Simulation summary

Crystal, Space group, Case, Theory, Remark, Result, measured
MoO3, P63, -, r²SCAN, without LO-TO splitting, highest zone-center phonon 986 cm⁻¹, "MoO3 (orthorhombic alpha, Pnma): highest zone-centre phonon 994 cm⁻¹ (powder, micro-Raman)"
CrB-type RhTh, -, -, r²SCAN, -, highest phonon energy 19 meV, -
La3TaO7, P-1, holes, HSE06 + SOC, "The holes are so heavy that they may hop rather than move in bands, which the calculation assumes", Seebeck coefficient at 300 K (doping 1e+18 per cm³) 757 μV/K; Seebeck coefficient at 300 K (doping 1e+19 per cm³) 559 μV/K; Seebeck coefficient at 300 K (doping 1e+20 per cm³) 362 μV/K; Seebeck coefficient at 300 K (doping 1e+21 per cm³) 174 μV/K, -
β-Cu₃Ti, -, -, r²SCAN, -, rms displacement along one axis at 0 K (Ti) 0.043 Å; rms displacement along one axis at 0 K (Cu) 0.042 Å, -